Within DFT (PBEsol), La2LiO6Ta in P21/c ((001) in-plane biaxial strain of +1%) is found to have a mean electron effective mass of 2.15 m_e.

Co2Fe2Ni in I4mm was studied in DFT (PBEsol), where its lattice constant a equals 2.808 Å, its lattice constant c equals 13.73 Å, its density equals 8.845 g/cm³, its mean distance to the nearest neighbour equals 2.399 Å, its shortest distance from Fe to its first shell of neighbours equals 2.403 Å and its longest distance from Fe to its first shell of neighbours equals 2.808 Å.

As5In6N in P31m was studied in GFN1-xTB (tight binding), where its volume equals 25.5 Å³/atom.

Co3Ni4Cu3 in P3m1 (-2% biaxial strain in the (0001) plane) was studied in DFT (PBEsol), where its net magnetic moment equals 0.66 μB/atom.

ordered W0.5Mo0.5S1.5Te0.5 in P3m1 ((0001) in-plane biaxial strain of -3%) was studied in PBE+D3(BJ), where its energy relative to the unstrained cell equals 29.78 meV/atom and its mean in-plane stress, positive in tension equals -8.738 GPa.

GaAlN2 in P4/mmm was studied in DFT-LDA, where its volume equals 8.7 Å³/atom.

Within DFT (PBEsol), NiPd2PtSi4 in P4mm (under biaxial strain of -3.6% in the (001) plane, other dimensions fixed) is found to have a mean distance to the nearest neighbour of 2.377 Å, a shortest distance from Pd to its first shell of neighbours of 2.421 Å and a longest distance from Pd to its first shell of neighbours of 2.802 Å.

Within DFT-LDA, Al2Ga2In3P7 in R3m is found to have a hole mass (harmonic mean over directions) of 0.232 m_e.

YLuAl2O6 in Pmma was studied in DFT (PBE), where its volume equals 10.2 Å³/atom.

A15 Nb3Pb was studied in LAK, where its volume equals 20.3 Å³/atom. In experiments on it, the volume is 18.30 Å³/atom (diffraction).

Within DFT (PBE), F3Rh in R-3c is found to have a volume of 12.4 Å³/atom. When it is measured, the volume is 11.64 Å³/atom (diffraction).

Within optB88-vdW, ordered Mg0.5Cd0.5Sn0.5Ge0.5O3 in R3 (under biaxial strain of +3% in the (0001) plane, other dimensions fixed) is found to have a mean electron effective mass of 0.21 m_e.

Within DFT-LDA, BN in P-6m2 is found to have a volume of 8.7 Å³/atom. Measurements on BN (F-43m) find a volume of 5.91 Å³/atom (diffraction).

Within hybrid DFT (HSE06), La2Sc2InGa2N7 in Imm2 (on the lattice of Y2Sc2InGa2N7) is found to have a calculated smallest direct gap of 1.276 eV.

Within PET-OMAD-S (machine-learned potential), AlCu in P4/mmm (+1% biaxial strain in the (110) plane) (remark: doubtful: it relaxed to a cell whose proportions differ from the given one's by over 8%) is found to have a lowest optical phonon at the zone centre (negative if imaginary) of 205.5 cm⁻¹.

Within vdW-DF2, MoS4Zr in P-6m2 (under biaxial strain of +3% in the (0001) plane, other dimensions fixed) is found to have a calculated band gap of 0.00 eV.

N3TaW2 in R32 ((0001) in-plane biaxial strain of +3%) was studied in MACE-MPA-0 (machine-learned potential), where its energy relative to the unstrained cell equals 39.44 meV/atom and its mean in-plane stress, positive in tension equals 17.86 GPa.

O4TaV in P-4m2 was studied in AM05 (remark: doubtful: it includes the strain energy of another functional's geometry), where its formation energy equals -2.47 eV/atom.

Within PBE+D3(BJ), InGaS2 in P-6m2 (+1.5% biaxial strain in the (0001) plane) is found to have an energy relative to the unstrained cell of 3.252 meV/atom and a mean in-plane stress, positive in tension of 1.517 GPa.

Within DFT (PBE), CsKCl2 in R-3m is found to have a volume of 37.9 Å³/atom.

Within SevenNet-l3i5 (machine-learned potential), CHfNW in P4/mmm is found to have a volume of 11.4 Å³/atom.

Within MACE-MPA-0 (machine-learned potential), anatase-type O2Sn (lattice parameters set to ZrO2 values) is found to have a lowest optical phonon at the zone centre (negative if imaginary) of 119.2 cm⁻¹.

Within DFT (r2SCAN), LiBi in P4/mmm (+2.4% uniaxial strain along [100]) is found to have a density of states within about 0.2 eV of the Fermi level of 0.309 states/eV per atom and a mean Fermi velocity of 13.20 10⁵ m/s.

Within MACE-MPA-0 (machine-learned potential), VZr in Pm-3m (-1.2% uniaxial strain along [001]) is found to have a volume of 18.4 Å³/atom.